Calculated properties

Formula & Space group & System & experimental value & Theory & Remark & Result \\
\hline
tetragonal TiNbC2 & P4/mmm & - & - & GGA-PBE & - & density of states within about 0.4 eV of the Fermi energy 0.322 states/eV per atom; mixing energy relative to TiC and NbC in the Fm-3m structure -33.41 meV/atom \\
tetragonal LaSnPb2 & P4/mmm & - & - & r²SCAN & - & density of states within about 0.4 eV of the Fermi energy 0.562 states/eV per atom; mixing energy relative to LaPb3 and LaSn3 in the Pm-3m structure 5.323 meV/atom \\
Mo & Im-3m & - & - & MS2 & - & density of states within about 0.4 eV of the Fermi energy 0.605 states/eV per atom \\
HfTa3C4 & Pm-3m & - & - & GGA-PBE & - & density of states within about 0.4 eV of the Fermi energy 0.291 states/eV per atom \\
tetragonal AlIn3 & I4/mmm & - & - & GGA-PBE & - & density of states within about 0.4 eV of the Fermi energy 0.430 states/eV per atom \\
B2 TiRu & Pm-3m & - & - & LAK & - & density of states within about 0.4 eV of the Fermi energy 0.230 states/eV per atom \\
Y2SeS & P4/mmm & - & - & GGA-PBEsol & - & density of states within about 0.4 eV of the Fermi energy 0.438 states/eV per atom; shear modulus (VRH average) 40.45 GPa; aggregate Young's modulus Y (VRH) 106.3 GPa; max. Γ phonon freq. (computed cell) 263.4 1/cm; mixing energy relative to YS and YSe in the Fm-3m structure 24.91 meV/atom; ν_H 0.314 \\
fcc Ca & Fm-3m & - & shear modulus 7.85 GPa (348 K), Young's modulus 20.7 GPa (FCC, 298 K), C11 27.8 GPa (inelastic neutron scattering), C12 18.2 GPa, C44 16 GPa & GGA-PBE & - & density of states within about 0.4 eV of the Fermi energy 1.180 states/eV per atom; shear modulus (VRH average) 8.26 GPa; aggregate Young's modulus Y (VRH) 21.39 GPa; elastic stiffness coefficient c11 22.02 GPa; elastic stiffness coefficient c12 15.06 GPa; elastic stiffness coefficient c44 14.53 GPa \\
hcp Cd & P63/mmc & - & - & LAK & - & density of states within about 0.4 eV of the Fermi energy 0.234 states/eV per atom \\
orthorhombic HfScCo4Si4 & Cmmm & - & - & LDA (VWN) & - & density of states within about 0.4 eV of the Fermi energy 0.566 states/eV per atom \\
tetragonal ZrInN2 & P4/nmm & periodic 2/2 multilayer & - & GGA-PBE & - & density of states within about 0.4 eV of the Fermi energy 0.196 states/eV per atom \\
rock salt ZrN & Fm-3m & - & - & WC & - & density of states within about 0.4 eV of the Fermi energy 0.327 states/eV per atom \\
cubic Au & Im-3m & - & - & GGA-PBEsol & - & density of states within about 0.4 eV of the Fermi energy 0.305 states/eV per atom; max. Γ phonon freq. (computed cell) 154.6 1/cm \\
rhombohedral RuGa & R-3m & - & - & GGA-PBEsol & - & density of states within about 0.4 eV of the Fermi energy 0.779 states/eV per atom; shear modulus (VRH average) 103.0 GPa; aggregate Young's modulus Y (VRH) 268.7 GPa; elastic stiffness coefficient c11 381.1 GPa; elastic stiffness coefficient c12 161.5 GPa; elastic stiffness coefficient c13 145.8 GPa \\
cubic Si4GeC3 & P-43m & - & - & GGA-PBEsol & doubtful & density of states within about 0.4 eV of the Fermi energy 0.127 states/eV per atom \\
In & Cmce & - & - & GGA-PBEsol & - & density of states within about 0.4 eV of the Fermi energy 0.296 states/eV per atom; max. Γ phonon freq. (computed cell) 158.9 1/cm \\
L12 AlCu3 & Pm-3m & - & - & PBE+D3 & - & density of states within about 0.4 eV of the Fermi energy 0.297 states/eV per atom; ΔE_mix vs. Fm-3m Cu and Fm-3m Al -209.6 meV/atom \\
cubic V3Cr & Fm-3m & - & - & SCAN & - & density of states within about 0.4 eV of the Fermi energy 1.256 states/eV per atom \\
tetragonal IrPd & P4/mmm & - & - & PW91 & - & density of states within about 0.4 eV of the Fermi energy 1.276 states/eV per atom \\
Cu3Au-type TaIr3 & - & - & - & LDA & - & density of states within about 0.4 eV of the Fermi energy 0.386 states/eV per atom \\
cubic TiNb3C4 & Pm-3m & - & - & GGA-PBEsol & - & density of states within about 0.4 eV of the Fermi energy 0.335 states/eV per atom; max. Γ phonon freq. (computed cell) 616.6 1/cm \\
fcc Rh & - & - & shear modulus 150 GPa (fcc), Young's modulus 386.4 GPa (298 K), C11 413 GPa (fcc, 300 K), C12 193.5 GPa (single crystal, 300 K), C44 184 GPa (single crystal) & GGA-PBEsol & - & density of states within about 0.4 eV of the Fermi energy 1.348 states/eV per atom; shear modulus (VRH average) 174.5 GPa; aggregate Young's modulus Y (VRH) 437.8 GPa; elastic stiffness coefficient c11 473.1 GPa; elastic stiffness coefficient c12 209.0 GPa; elastic stiffness coefficient c44 210.4 GPa \\
AlB2-type TiB2 & P6/mmm & - & - & GGA-PBE & - & density of states within about 0.4 eV of the Fermi energy 0.124 states/eV per atom \\
cubic Al3Ag & Pm-3m & - & - & GGA-PBEsol & - & density of states within about 0.4 eV of the Fermi energy 0.349 states/eV per atom; max. Γ phonon freq. (computed cell) 286.4 1/cm; ΔE_mix vs. Fm-3m Al and Fm-3m Ag 22.21 meV/atom \\